Simulation summary

tetragonal lithium hydroxide (LiOH) (#129), sheet, layer number N = 1 / HSE06@PBE / calculated smallest direct gap 5.618 eV
tetragonal silicon disulfide / GGA-PBEsol / calculated smallest direct gap 3.006 eV
rock-salt NaF (Fm-3m), (001) surface, 6.9 Å film / LDA / calculated smallest direct gap 5.739 eV; vs experimental value: bulk NaF (Fm-3m): optical gap = 10.6 eV (lowest absorption peak)
half-Heusler HfNiSi / rSCAN / calculated smallest direct gap 1.387 eV
hexagonal diamond silicon(10$\bar{1}$0) surface, 10.0-Å-thick slab passivated with hydrogen / HSEsol / calculated smallest direct gap 1.437 eV; vs experimental value: bulk Si (Fd-3m): smallest direct gap = 3.5 eV (approximate value)
tetragonal Na$_{4}$H$_{3}$F(110) surface (#123), 12.0 Å thin film / HSE06@PBE / calculated smallest direct gap 4.392 eV
O3-NaCoO2 (R-3m), (11-20) surface, 10.1 Å film / HSE / calculated smallest direct gap 2.600 eV
trigonal SnGeSi$_{4}$(11$\bar{2}$0) surface (#156), 6.1-Å-thick slab passivated with hydrogen / LDA / calculated smallest direct gap 1.367 eV